Relaxed structures from a DFT study of interstitial Zn in C (Fd-3m)

They can include metastable forms and reference structures, such as a clean host or a free molecule. Learned potentials proposed many of the starting structures, and made any amorphous part.

A periodic cell (C128Zn), relaxed in HSE06 with forces of up to 0.12 eV/Å left:
129
Lattice="7.1195 -7.1195 0 7.1195 0 7.1195 0 -7.1195 7.1195" pbc="T T T"
C 6.66 -5.77 1.31
C 4.897 -3.997 1.322
C 3.117 -2.208 1.323
C 1.328 -0.427 1.317
C 7.555 -8.469 2.183
C 5.749 -6.713 2.153
C 3.966 -4.912 2.174
C 2.229 -3.102 2.217
C 4.736 -5.945 2.942
C 6.658 -7.633 3.027
C 8.431 -5.776 3.099
C 3.115 -3.997 3.104
C 1.332 -2.221 3.093
C 4.897 -2.201 3.104
C 3.109 -0.429 3.097
C 7.574 -6.832 3.901
Zn 5.694 -4.859 3.899
C 7.555 -10.23 3.98
C 5.755 -8.487 3.963
C 9.343 -8.452 3.986
C 3.946 -6.712 3.957
C 2.217 -4.882 3.983
C 3.981 -3.071 4.014
C 6.586 -6.305 4.786
C 6.661 -9.351 4.867
C 4.822 -7.63 4.863
C 8.46 -7.596 4.858
C 3.105 -5.77 4.867
C 10.222 -5.76 4.872
C 1.327 -3.994 4.872
C 8.537 -3.87 4.883
C 3.092 -2.193 4.872
C 6.672 -2.181 4.878
C 4.883 -0.417 4.873
C 4.767 -3.838 5.045
C 6.88 -5.121 5.098
C 9.317 -6.64 5.748
C 7.555 -12 5.763
C 5.772 -10.23 5.763
C 9.331 -10.222 5.764
C 3.976 -8.467 5.762
C 7.554 -8.468 5.761
C 11.103 -8.419 5.763
C 5.695 -6.827 5.779
C 2.217 -6.653 5.764
C 3.973 -4.863 5.792
C 5.759 -3.026 5.818
C 7.735 -4.62 5.946
C 8.443 -9.339 6.649
C 10.209 -7.536 6.642
C 4.893 -5.775 6.638
C 6.667 -11.114 6.652
C 4.887 -9.34 6.657
C 6.653 -7.595 6.664
C 3.111 -7.546 6.653
C 1.328 -5.767 6.654
C 12.003 -5.767 6.651
C 8.471 -5.725 6.678
C 3.088 -3.996 6.673
C 10.244 -3.976 6.663
C 6.679 -3.867 6.745
C 4.881 -2.164 6.677
C 8.463 -2.175 6.668
C 6.666 -0.418 6.655
C 7.556 -13.773 7.545
C 5.775 -12.001 7.543
C 9.336 -11.996 7.543
C 7.556 -10.222 7.538
C 11.108 -10.212 7.545
C 5.778 -8.451 7.549
C 9.325 -8.434 7.533
C 12.889 -8.428 7.543
C 4.001 -6.657 7.544
C 11.101 -6.657 7.528
C 7.54 -6.64 7.526
C 5.79 -4.866 7.54
C 4.009 -10.222 7.556
C 2.227 -8.422 7.554
C 9.349 -4.871 7.558
C 7.567 -3.042 7.596
C 8.466 -11.115 8.413
C 6.667 -9.312 8.417
C 10.22 -9.329 8.427
C 11.998 -7.571 8.399
C 4.891 -7.549 8.434
C 8.435 -7.536 8.416
C 3.108 -5.768 8.433
C 6.665 -5.76 8.429
C 10.206 -5.761 8.413
C 4.882 -3.99 8.428
C 6.668 -2.197 8.442
C 8.457 -3.976 8.45
C 9.337 -13.776 9.328
C 7.583 -11.982 9.298
C 11.112 -11.998 9.321
C 5.805 -10.191 9.309
C 9.336 -10.212 9.316
C 12.892 -10.226 9.317
C 4.003 -8.436 9.329
C 7.556 -8.419 9.312
C 11.103 -8.45 9.311
C 5.774 -6.652 9.32
C 9.32 -6.657 9.31
C 7.557 -4.875 9.323
C 6.837 -10.954 10.088
C 10.221 -11.109 10.208
C 11.993 -9.353 10.199
C 8.471 -9.285 10.208
C 10.193 -7.572 10.205
C 6.667 -7.537 10.209
C 4.885 -5.765 10.21
C 8.444 -5.766 10.21
C 6.665 -3.994 10.21
C 11.112 -13.771 11.102
C 9.331 -11.987 11.117
C 12.893 -11.999 11.102
C 11.109 -10.226 11.1
C 7.608 -10.146 11.086
C 5.777 -8.424 11.105
C 9.335 -8.428 11.096
C 7.555 -6.652 11.101
C 12.003 -11.113 11.99
C 10.235 -9.317 11.992
C 8.449 -7.538 11.992
C 6.666 -5.767 11.992
C 12.893 -13.771 12.882
C 11.116 -11.995 12.885
C 9.387 -10.163 12.893
C 7.56 -8.418 12.888

A periodic cell (C128Zn, charge -1, net moment 1 μB), relaxed in HSE06 with forces of up to 0.16 eV/Å left:
129
Lattice="7.1195 -7.1195 0 7.1195 0 7.1195 0 -7.1195 7.1195" pbc="T T T"
C 6.663 -5.769 1.312
C 4.9 -3.996 1.323
C 3.119 -2.206 1.323
C 1.328 -0.424 1.318
C 7.554 -8.462 2.189
C 5.748 -6.71 2.158
C 3.974 -4.911 2.182
C 2.233 -3.1 2.219
C 6.659 -7.626 3.033
C 4.746 -5.938 2.955
C 8.427 -5.772 3.102
C 3.119 -3.994 3.107
C 1.334 -2.218 3.094
C 4.899 -2.203 3.103
C 3.11 -0.428 3.095
C 7.574 -6.821 3.909
Zn 5.729 -4.863 3.92
C 7.556 -10.23 3.979
C 5.752 -8.491 3.961
C 9.343 -8.448 3.988
C 3.944 -6.714 3.952
C 2.218 -4.882 3.982
C 3.981 -3.069 4.018
C 6.588 -6.311 4.792
C 6.66 -9.352 4.864
C 4.808 -7.649 4.858
C 8.46 -7.592 4.856
C 3.107 -5.771 4.866
C 10.224 -5.76 4.87
C 1.328 -3.994 4.871
C 8.531 -3.881 4.888
C 3.092 -2.19 4.868
C 6.671 -2.184 4.875
C 4.885 -0.417 4.871
C 4.764 -3.842 5.035
C 6.775 -5.175 5.291
C 9.319 -6.637 5.747
C 7.556 -12 5.761
C 5.772 -10.231 5.762
C 9.332 -10.221 5.762
C 3.967 -8.476 5.758
C 7.553 -8.467 5.757
C 11.104 -8.418 5.762
C 5.674 -6.858 5.753
C 2.217 -6.653 5.76
C 3.974 -4.86 5.787
C 5.759 -3.026 5.815
C 7.758 -4.601 5.938
C 8.443 -9.339 6.646
C 10.211 -7.533 6.641
C 4.895 -5.782 6.626
C 6.667 -11.114 6.651
C 4.884 -9.342 6.655
C 6.644 -7.598 6.652
C 3.109 -7.547 6.651
C 1.329 -5.767 6.652
C 12.004 -5.766 6.65
C 8.481 -5.712 6.676
C 3.09 -3.999 6.67
C 10.245 -3.973 6.661
C 4.886 -2.166 6.675
C 8.464 -2.171 6.668
C 6.667 -0.418 6.654
C 6.709 -3.855 6.752
C 7.555 -13.771 7.544
C 5.776 -12.001 7.544
C 9.336 -11.994 7.54
C 7.557 -10.221 7.536
C 11.111 -10.213 7.541
C 5.778 -8.45 7.544
C 9.325 -8.433 7.53
C 12.889 -8.426 7.543
C 4 -6.657 7.539
C 11.103 -6.655 7.53
C 7.537 -6.634 7.513
C 5.798 -4.864 7.534
C 4.01 -10.222 7.557
C 2.227 -8.42 7.553
C 9.355 -4.867 7.561
C 7.573 -3.026 7.606
C 8.467 -11.118 8.411
C 6.663 -9.31 8.412
C 10.221 -9.33 8.424
C 12.001 -7.569 8.4
C 4.891 -7.547 8.43
C 8.433 -7.533 8.409
C 3.107 -5.768 8.43
C 6.667 -5.758 8.423
C 10.211 -5.756 8.416
C 4.887 -3.991 8.423
C 6.671 -2.189 8.447
C 8.461 -3.97 8.453
C 9.335 -13.773 9.329
C 7.583 -11.974 9.296
C 11.113 -11.998 9.317
C 5.812 -10.19 9.305
C 9.336 -10.213 9.314
C 12.893 -10.226 9.315
C 4.005 -8.435 9.328
C 7.554 -8.42 9.308
C 11.102 -8.45 9.309
C 5.776 -6.652 9.316
C 9.32 -6.657 9.306
C 7.559 -4.874 9.32
C 6.83 -10.961 10.082
C 10.219 -11.111 10.207
C 11.993 -9.356 10.195
C 8.467 -9.29 10.208
C 10.191 -7.572 10.202
C 6.667 -7.537 10.206
C 4.886 -5.765 10.207
C 8.445 -5.766 10.207
C 6.666 -3.993 10.207
C 11.113 -13.771 11.1
C 9.328 -11.987 11.118
C 12.894 -11.999 11.098
C 7.602 -10.157 11.081
C 11.107 -10.228 11.098
C 5.779 -8.424 11.103
C 9.332 -8.43 11.092
C 7.555 -6.652 11.098
C 12.003 -11.113 11.988
C 10.229 -9.322 11.992
C 8.448 -7.539 11.989
C 6.667 -5.766 11.989
C 12.894 -13.771 12.881
C 11.116 -11.994 12.883
C 9.384 -10.163 12.888
C 7.56 -8.419 12.885

A periodic cell (C128Zn, charge -2), relaxed in HSE06 with forces of up to 0.21 eV/Å left:
129
Lattice="7.1195 -7.1195 0 7.1195 0 7.1195 0 -7.1195 7.1195" pbc="T T T"
C 6.664 -5.769 1.312
C 4.899 -3.996 1.326
C 3.119 -2.205 1.322
C 1.329 -0.422 1.319
C 7.553 -8.454 2.195
C 5.748 -6.706 2.162
C 3.977 -4.912 2.187
C 2.233 -3.098 2.22
C 6.662 -7.617 3.042
C 4.751 -5.934 2.96
C 8.429 -5.771 3.102
C 3.121 -3.99 3.107
C 1.334 -2.214 3.096
C 4.898 -2.202 3.101
C 3.11 -0.426 3.095
C 7.578 -6.808 3.918
C 3.946 -6.716 3.949
Zn 5.75 -4.871 3.949
C 7.558 -10.23 3.979
C 5.751 -8.493 3.96
C 9.341 -8.444 3.99
C 2.222 -4.882 3.981
C 3.978 -3.062 4.02
C 6.6 -6.303 4.812
C 6.661 -9.353 4.862
C 4.803 -7.669 4.853
C 8.461 -7.587 4.854
C 3.111 -5.772 4.865
C 10.223 -5.76 4.868
C 1.331 -3.994 4.87
C 8.528 -3.895 4.879
C 3.09 -2.185 4.866
C 6.671 -2.185 4.875
C 4.885 -0.418 4.87
C 4.762 -3.829 5.021
C 6.689 -5.216 5.451
C 5.667 -6.891 5.734
C 9.319 -6.636 5.747
C 7.557 -11.999 5.76
C 5.772 -10.232 5.761
C 9.336 -10.222 5.762
C 3.959 -8.484 5.756
C 7.553 -8.468 5.756
C 11.105 -8.418 5.764
C 2.219 -6.654 5.758
C 3.989 -4.858 5.778
C 5.762 -3.028 5.812
C 7.764 -4.599 5.921
C 8.444 -9.339 6.644
C 6.634 -7.608 6.643
C 10.211 -7.531 6.641
C 4.924 -5.779 6.609
C 6.667 -11.114 6.651
C 4.88 -9.345 6.655
C 3.108 -7.549 6.651
C 1.331 -5.767 6.65
C 12.004 -5.765 6.65
C 8.484 -5.702 6.667
C 3.099 -4.004 6.666
C 10.243 -3.974 6.659
C 4.891 -2.167 6.674
C 8.464 -2.17 6.668
C 6.668 -0.416 6.653
C 6.724 -3.857 6.751
C 7.557 -13.771 7.544
C 5.776 -12.001 7.546
C 9.34 -11.994 7.537
C 7.557 -10.221 7.536
C 11.114 -10.214 7.541
C 5.776 -8.454 7.541
C 2.227 -8.42 7.55
C 9.324 -8.432 7.529
C 12.891 -8.425 7.543
C 3.994 -6.658 7.536
C 11.104 -6.654 7.532
C 7.53 -6.626 7.497
C 5.801 -4.858 7.535
C 4.008 -10.224 7.555
C 9.355 -4.864 7.558
C 7.575 -3.01 7.611
C 8.468 -11.12 8.408
C 6.658 -9.313 8.412
C 10.222 -9.329 8.421
C 12.004 -7.567 8.402
C 4.887 -7.546 8.425
C 8.428 -7.529 8.402
C 3.108 -5.77 8.428
C 6.666 -5.752 8.418
C 10.211 -5.752 8.416
C 4.889 -3.99 8.43
C 8.46 -3.963 8.452
C 6.672 -2.182 8.452
C 9.335 -13.77 9.329
C 7.584 -11.974 9.298
C 11.113 -11.997 9.316
C 5.812 -10.195 9.308
C 9.335 -10.213 9.311
C 12.893 -10.223 9.316
C 4.005 -8.434 9.327
C 7.553 -8.42 9.303
C 11.103 -8.449 9.307
C 9.319 -6.656 9.302
C 5.777 -6.649 9.31
C 7.559 -4.872 9.317
C 6.829 -10.967 10.085
C 10.22 -11.113 10.204
C 11.995 -9.355 10.194
C 8.464 -9.292 10.206
C 10.19 -7.571 10.2
C 6.666 -7.537 10.202
C 4.886 -5.765 10.203
C 8.446 -5.764 10.204
C 6.667 -3.991 10.206
C 11.115 -13.77 11.099
C 9.329 -11.988 11.111
C 12.894 -11.999 11.097
C 7.6 -10.163 11.078
C 11.106 -10.229 11.095
C 5.78 -8.425 11.102
C 9.329 -8.432 11.089
C 7.555 -6.651 11.094
C 12.003 -11.113 11.987
C 10.223 -9.327 11.991
C 8.448 -7.538 11.987
C 6.668 -5.766 11.988
C 12.893 -13.77 12.879
C 11.116 -11.995 12.882
C 9.377 -10.169 12.883
C 7.561 -8.418 12.883

A periodic cell (C128Zn, charge -4), relaxed in HSE06 with forces of up to 0.11 eV/Å left:
129
Lattice="7.1195 -7.1195 0 7.1195 0 7.1195 0 -7.1195 7.1195" pbc="T T T"
C 6.664 -5.767 1.313
C 4.899 -3.993 1.324
C 3.114 -2.206 1.32
C 1.329 -0.424 1.319
C 7.548 -8.455 2.195
C 5.743 -6.704 2.164
C 3.976 -4.911 2.185
C 2.227 -3.1 2.215
C 4.735 -5.939 2.947
C 6.664 -7.614 3.053
C 8.43 -5.769 3.11
C 3.118 -3.989 3.106
C 1.333 -2.213 3.096
C 4.897 -2.197 3.099
C 3.108 -0.425 3.095
C 7.566 -6.807 3.935
C 3.951 -6.71 3.95
Zn 5.741 -4.851 3.935
C 7.556 -10.227 3.98
C 5.755 -8.489 3.963
C 9.336 -8.446 3.988
C 2.224 -4.879 3.982
C 3.97 -3.058 4.02
C 8.465 -7.59 4.85
C 6.586 -6.303 4.797
C 6.666 -9.352 4.864
C 4.816 -7.661 4.856
C 3.11 -5.766 4.866
C 10.225 -5.762 4.87
C 1.33 -3.992 4.87
C 8.528 -3.905 4.892
C 3.087 -2.182 4.863
C 6.67 -2.196 4.877
C 4.885 -0.422 4.87
C 4.739 -3.817 5.019
C 6.672 -5.18 5.448
C 5.693 -6.886 5.734
C 7.555 -11.999 5.761
C 5.773 -10.229 5.761
C 9.334 -10.218 5.763
C 3.964 -8.48 5.755
C 7.561 -8.467 5.756
C 11.107 -8.421 5.764
C 2.221 -6.656 5.759
C 9.331 -6.637 5.76
C 3.98 -4.847 5.773
C 5.757 -3.036 5.812
C 7.762 -4.624 5.932
C 8.447 -9.338 6.643
C 6.638 -7.592 6.649
C 3.107 -7.547 6.65
C 10.212 -7.532 6.64
C 4.935 -5.765 6.596
C 6.668 -11.113 6.651
C 4.883 -9.343 6.654
C 1.332 -5.768 6.651
C 12.006 -5.767 6.65
C 8.513 -5.727 6.67
C 3.099 -4.005 6.663
C 10.244 -3.976 6.659
C 6.718 -3.88 6.738
C 4.891 -2.169 6.672
C 8.461 -2.177 6.666
C 6.665 -0.419 6.652
C 7.554 -13.771 7.544
C 5.778 -12.001 7.545
C 9.338 -11.994 7.537
C 7.558 -10.218 7.536
C 11.114 -10.216 7.543
C 5.781 -8.45 7.538
C 9.326 -8.434 7.529
C 12.888 -8.425 7.542
C 3.993 -6.653 7.534
C 11.104 -6.655 7.532
C 7.533 -6.627 7.493
C 5.799 -4.862 7.531
C 4.008 -10.223 7.553
C 2.224 -8.42 7.55
C 9.359 -4.877 7.552
C 7.569 -3.016 7.607
C 8.467 -11.122 8.409
C 6.655 -9.31 8.409
C 10.22 -9.33 8.424
C 12.009 -7.567 8.403
C 4.889 -7.544 8.421
C 8.436 -7.529 8.406
C 3.107 -5.772 8.427
C 6.668 -5.755 8.411
C 10.212 -5.749 8.415
C 4.885 -3.99 8.432
C 8.456 -3.96 8.45
C 6.67 -2.187 8.45
C 9.331 -13.769 9.332
C 7.582 -11.971 9.299
C 11.112 -11.997 9.317
C 5.815 -10.19 9.304
C 9.337 -10.213 9.313
C 12.893 -10.224 9.314
C 4.005 -8.431 9.325
C 7.557 -8.421 9.305
C 11.105 -8.448 9.31
C 9.319 -6.657 9.305
C 5.777 -6.649 9.306
C 7.559 -4.87 9.316
C 6.83 -10.963 10.074
C 10.219 -11.117 10.209
C 11.999 -9.353 10.197
C 8.464 -9.297 10.211
C 10.192 -7.57 10.206
C 6.667 -7.537 10.202
C 4.885 -5.766 10.204
C 8.444 -5.765 10.204
C 6.668 -3.993 10.206
C 11.113 -13.769 11.099
C 9.332 -11.995 11.112
C 12.897 -11.999 11.096
C 7.598 -10.175 11.084
C 11.107 -10.226 11.098
C 5.779 -8.428 11.102
C 9.33 -8.434 11.092
C 7.555 -6.653 11.093
C 12.005 -11.111 11.988
C 10.226 -9.327 11.996
C 8.449 -7.542 11.989
C 6.668 -5.765 11.988
C 12.896 -13.772 12.882
C 11.112 -11.996 12.884
C 9.377 -10.168 12.887
C 7.56 -8.426 12.883

A periodic cell (C128Zn, charge -3, net moment 1 μB), relaxed in HSE06:
129
Lattice="7.1195 -7.1195 0 7.1195 0 7.1195 0 -7.1195 7.1195" pbc="T T T"
C 6.664 -5.769 1.315
C 4.899 -3.995 1.324
C 3.117 -2.205 1.32
C 1.328 -0.423 1.319
C 7.549 -8.454 2.196
C 5.745 -6.703 2.165
C 3.975 -4.913 2.185
C 2.229 -3.099 2.218
C 4.737 -5.938 2.949
C 6.664 -7.613 3.051
C 8.428 -5.771 3.107
C 3.118 -3.989 3.106
C 1.333 -2.213 3.095
C 4.896 -2.2 3.099
C 3.108 -0.425 3.094
C 7.569 -6.804 3.932
C 3.95 -6.712 3.949
Zn 5.736 -4.851 3.933
C 7.557 -10.229 3.98
C 5.754 -8.489 3.963
C 9.339 -8.443 3.99
C 2.222 -4.881 3.981
C 3.97 -3.058 4.02
C 6.585 -6.299 4.798
C 6.664 -9.352 4.864
C 4.813 -7.663 4.856
C 8.465 -7.586 4.854
C 3.111 -5.769 4.865
C 10.224 -5.762 4.869
C 1.331 -3.993 4.87
C 8.528 -3.905 4.888
C 3.086 -2.182 4.863
C 6.67 -2.193 4.876
C 4.885 -0.42 4.871
C 4.742 -3.816 5.018
C 6.671 -5.178 5.442
C 5.688 -6.887 5.733
C 7.557 -11.999 5.761
C 5.774 -10.23 5.761
C 9.335 -10.22 5.763
C 3.963 -8.48 5.755
C 7.558 -8.467 5.758
C 11.105 -8.42 5.764
C 2.22 -6.654 5.758
C 9.326 -6.639 5.754
C 3.986 -4.85 5.772
C 5.758 -3.035 5.81
C 7.764 -4.622 5.931
C 8.446 -9.339 6.644
C 6.639 -7.6 6.647
C 10.214 -7.533 6.641
C 4.936 -5.767 6.597
C 6.667 -11.114 6.652
C 4.882 -9.343 6.655
C 3.109 -7.547 6.65
C 1.332 -5.768 6.651
C 12.005 -5.766 6.651
C 8.501 -5.717 6.67
C 3.099 -4.005 6.665
C 10.243 -3.975 6.66
C 6.718 -3.876 6.741
C 4.892 -2.17 6.673
C 8.462 -2.175 6.668
C 6.667 -0.419 6.653
C 7.555 -13.771 7.544
C 5.777 -12.001 7.546
C 9.34 -11.994 7.537
C 7.558 -10.22 7.537
C 11.114 -10.215 7.542
C 5.78 -8.451 7.539
C 2.225 -8.421 7.548
C 9.326 -8.434 7.53
C 12.889 -8.426 7.542
C 3.995 -6.655 7.534
C 11.105 -6.655 7.533
C 7.535 -6.628 7.496
C 5.8 -4.86 7.532
C 4.009 -10.224 7.554
C 9.357 -4.872 7.555
C 7.571 -3.015 7.607
C 8.468 -11.121 8.409
C 6.656 -9.311 8.411
C 10.223 -9.33 8.424
C 12.007 -7.567 8.403
C 4.887 -7.545 8.422
C 8.432 -7.531 8.405
C 3.108 -5.772 8.427
C 6.668 -5.753 8.414
C 10.212 -5.75 8.416
C 4.888 -3.99 8.432
C 8.459 -3.963 8.449
C 6.672 -2.185 8.45
C 9.332 -13.768 9.332
C 7.581 -11.972 9.3
C 11.112 -11.997 9.316
C 5.814 -10.192 9.306
C 9.336 -10.214 9.314
C 12.892 -10.224 9.316
C 4.005 -8.432 9.325
C 7.555 -8.422 9.305
C 11.104 -8.448 9.31
C 9.32 -6.656 9.305
C 5.778 -6.649 9.307
C 7.559 -4.872 9.316
C 6.83 -10.963 10.077
C 10.22 -11.115 10.207
C 11.997 -9.354 10.196
C 8.463 -9.296 10.211
C 10.191 -7.571 10.205
C 6.667 -7.538 10.202
C 4.886 -5.766 10.203
C 8.445 -5.764 10.204
C 6.668 -3.992 10.206
C 11.114 -13.771 11.099
C 9.33 -11.991 11.113
C 12.895 -11.999 11.096
C 7.598 -10.172 11.082
C 11.107 -10.228 11.097
C 5.78 -8.428 11.102
C 9.33 -8.434 11.091
C 7.555 -6.653 11.094
C 12.005 -11.113 11.988
C 10.225 -9.327 11.994
C 8.448 -7.541 11.988
C 6.668 -5.766 11.988
C 12.894 -13.772 12.88
C 11.115 -11.995 12.882
C 9.377 -10.172 12.884
C 7.559 -8.423 12.883

A periodic cell (C128Zn, charge +2), relaxed in DD-RSH-CAM with forces of up to 0.31 eV/Å left:
129
Lattice="7.1195 -7.1195 0 7.1195 0 7.1195 0 -7.1195 7.1195" pbc="T T T"
C 4.895 -3.998 1.349
C 3.117 -2.226 1.334
C 1.337 -0.445 1.336
C 6.684 -5.787 1.351
C 7.564 -8.454 2.226
C 5.784 -6.676 2.233
C 4.003 -4.895 2.232
C 2.226 -3.116 2.225
C 6.675 -7.564 3.116
C 4.895 -5.785 3.119
C 8.44 -5.786 3.106
C 3.117 -4.007 3.116
C 6.673 -4.006 3.116
C 1.337 -2.225 3.115
C 4.894 -2.239 3.107
C 3.065 -0.496 3.066
C 7.582 -10.216 4
C 9.326 -8.472 4.002
C 5.784 -8.447 4.004
C 4.004 -6.674 4.005
C 7.555 -6.675 4.005
C 2.231 -4.895 4.005
C 5.783 -4.896 4.006
C 4.003 -3.123 4.004
C 6.684 -9.329 4.893
C 4.895 -7.561 4.895
C 8.44 -7.573 4.894
C 3.119 -5.785 4.895
C 6.671 -5.785 4.896
C 10.088 -5.787 4.894
C 1.351 -3.996 4.894
C 4.895 -4.009 4.895
C 8.441 -3.997 4.895
C 3.107 -2.241 4.895
C 6.684 -2.24 4.896
C 4.892 -0.596 4.903
C 7.603 -12.001 5.798
C 5.796 -10.196 5.795
C 9.344 -10.236 5.785
C 7.561 -8.453 5.785
C 11.108 -8.495 5.8
C 4.003 -8.448 5.785
C 2.231 -6.676 5.785
C 5.782 -6.675 5.784
C 9.305 -6.688 5.798
C 4.004 -4.896 5.784
C 7.556 -4.894 5.785
C 5.784 -3.123 5.785
C 6.675 -11.125 6.675
C 4.895 -9.331 6.682
C 8.453 -9.345 6.674
C 3.117 -7.564 6.673
C 6.674 -7.564 6.674
C 10.232 -7.567 6.677
C 1.351 -5.786 6.684
C 4.895 -5.785 6.671
C 8.44 -5.784 6.683
C 3.117 -4.006 6.674
C 6.675 -4.006 6.673
C 10.189 -3.959 6.722
C 4.896 -2.242 6.684
C 8.457 -2.227 6.674
C 6.728 -0.497 6.728
C 12.017 -5.794 6.822
C 7.581 -13.799 7.583
C 5.795 -12.004 7.603
C 9.344 -12.014 7.564
C 4.001 -10.22 7.58
C 7.563 -10.233 7.566
C 11.122 -10.236 7.564
C 2.225 -8.454 7.563
C 5.783 -8.454 7.563
C 9.339 -8.457 7.566
C 12.906 -8.473 7.582
C 4.003 -6.676 7.557
C 7.562 -6.675 7.563
C 11.11 -6.69 7.604
C 5.785 -4.894 7.557
C 9.329 -4.893 7.58
C 7.563 -3.116 7.564
C 4.894 -7.573 8.44
C 3.106 -5.786 8.438
C 6.684 -5.783 8.44
C 4.896 -3.996 8.438
C 8.454 -11.125 8.455
C 6.673 -9.344 8.455
C 10.235 -9.345 8.454
C 8.453 -7.564 8.455
C 12.016 -7.575 8.471
C 10.227 -5.785 8.47
C 8.457 -4.005 8.453
C 6.676 -2.225 8.454
C 9.327 -13.797 9.328
C 7.561 -12.014 9.346
C 11.108 -12 9.305
C 5.782 -10.236 9.346
C 9.341 -10.233 9.343
C 12.906 -10.216 9.326
C 4 -8.471 9.328
C 7.563 -8.455 9.344
C 11.122 -8.454 9.346
C 5.794 -6.685 9.306
C 9.344 -6.676 9.346
C 7.581 -4.89 9.326
C 4.894 -5.777 10.081
C 10.233 -11.123 10.233
C 8.454 -9.345 10.235
C 12.016 -9.329 10.225
C 6.674 -7.564 10.236
C 10.236 -7.564 10.236
C 8.47 -5.783 10.226
C 6.729 -3.951 10.181
C 11.002 -13.902 11.02
C 13.013 -11.891 11.008
C 9.305 -12.002 11.111
C 7.561 -10.236 11.125
C 11.11 -10.196 11.111
C 5.793 -8.492 11.115
C 9.344 -8.454 11.124
C 7.601 -6.686 11.113
Zn 12.029 -12.909 12.005
C 12.018 -10.977 12.007
C 10.227 -9.33 12.014
C 8.47 -7.574 12.016
C 6.828 -5.781 12.015
C 9.329 -10.22 12.906
C 7.58 -8.472 12.909
C 13.008 -13.908 13.029
C 11.013 -11.915 13.009

A periodic cell (C128Zn, charge +1, net moment 1 μB), relaxed in DD-RSH-CAM with forces of up to 0.15 eV/Å left:
129
Lattice="7.1195 -7.1195 0 7.1195 0 7.1195 0 -7.1195 7.1195" pbc="T T T"
C 4.898 -4.019 1.332
C 3.122 -2.229 1.337
C 1.357 -0.454 1.349
C 6.715 -5.79 1.374
C 7.57 -8.461 2.234
C 5.794 -6.686 2.243
C 4.009 -4.901 2.224
C 2.229 -3.12 2.228
C 6.68 -7.569 3.124
C 4.9 -5.789 3.117
C 8.432 -5.779 3.092
C 3.121 -4.011 3.113
C 6.67 -4.007 3.108
C 1.341 -2.229 3.119
C 4.898 -2.239 3.105
C 3.099 -0.467 3.094
C 7.57 -10.232 4.008
C 5.782 -8.451 4.003
C 9.342 -8.461 4.009
C 4.005 -6.674 4.002
C 7.559 -6.674 4.003
C 2.231 -4.898 4.002
C 5.782 -4.897 4.003
C 4.006 -3.123 4.002
C 10.064 -5.708 4.843
C 6.674 -9.34 4.893
C 4.895 -7.561 4.892
C 8.45 -7.564 4.893
C 3.12 -5.786 4.893
C 6.671 -5.785 4.892
C 1.347 -4.005 4.893
C 4.897 -4.01 4.893
C 8.418 -3.982 4.883
C 3.116 -2.237 4.894
C 6.682 -2.238 4.895
C 4.924 -0.56 4.908
C 7.592 -12.016 5.791
C 5.765 -10.213 5.782
C 9.345 -10.237 5.782
C 7.561 -8.454 5.78
C 11.123 -8.483 5.792
C 3.999 -8.444 5.779
C 2.233 -6.676 5.784
C 5.782 -6.674 5.781
C 9.32 -6.658 5.782
C 4.005 -4.897 5.782
C 7.552 -4.89 5.78
C 5.785 -3.124 5.784
C 6.665 -11.142 6.667
C 4.888 -9.334 6.675
C 8.454 -9.345 6.666
C 3.119 -7.564 6.674
C 6.674 -7.564 6.669
C 10.251 -7.555 6.668
C 1.354 -5.794 6.683
C 4.896 -5.785 6.67
C 8.444 -5.778 6.676
C 3.118 -4.008 6.671
C 6.674 -4.008 6.674
C 10.153 -3.923 6.698
C 4.904 -2.244 6.684
C 8.449 -2.218 6.677
C 6.777 -0.547 6.738
C 12.227 -5.999 6.958
C 7.605 -13.813 7.596
C 5.831 -12.044 7.622
C 9.346 -12.015 7.561
C 4.001 -10.231 7.564
C 7.557 -10.237 7.551
C 11.123 -10.239 7.561
C 2.232 -8.457 7.568
C 5.781 -8.454 7.558
C 12.921 -8.496 7.596
C 9.344 -8.449 7.552
C 4.005 -6.675 7.559
C 7.561 -6.673 7.558
C 11.15 -6.723 7.621
C 5.783 -4.896 7.559
C 9.338 -4.892 7.564
C 7.566 -3.123 7.568
C 8.449 -11.125 8.442
C 6.671 -9.347 8.444
C 10.235 -9.34 8.443
C 4.896 -7.569 8.444
C 8.457 -7.561 8.444
C 3.114 -5.785 8.444
C 6.68 -5.785 8.444
C 4.896 -4.003 8.444
C 12.019 -7.605 8.494
C 10.248 -5.787 8.451
C 8.46 -4.011 8.456
C 6.684 -2.245 8.468
C 9.342 -13.794 9.34
C 7.568 -12.017 9.347
C 11.111 -12.003 9.317
C 5.781 -10.242 9.334
C 9.331 -10.224 9.32
C 12.903 -10.233 9.339
C 4.006 -8.464 9.336
C 7.563 -8.455 9.332
C 11.125 -8.46 9.346
C 5.791 -6.682 9.32
C 9.35 -6.673 9.334
C 7.573 -4.897 9.335
C 10.214 -11.104 10.202
C 8.449 -9.339 10.225
C 12.009 -9.322 10.212
C 6.678 -7.568 10.227
C 10.237 -7.56 10.228
C 4.895 -5.784 10.16
C 8.469 -5.787 10.224
C 6.699 -3.987 10.212
C 11.081 -13.827 11.041
C 12.937 -11.969 11.039
C 9.266 -11.987 11.063
C 7.548 -10.229 11.114
C 11.095 -10.158 11.063
C 5.798 -8.485 11.111
C 9.337 -8.441 11.114
C 7.593 -6.69 11.111
C 11.94 -10.956 11.96
C 10.212 -9.308 12.002
C 8.467 -7.571 12.014
C 6.788 -5.813 12.023
Zn 11.95 -12.838 12.36
C 10.775 -11.671 12.722
C 9.291 -10.182 12.911
C 7.595 -8.487 12.914
C 13.076 -13.971 13.05
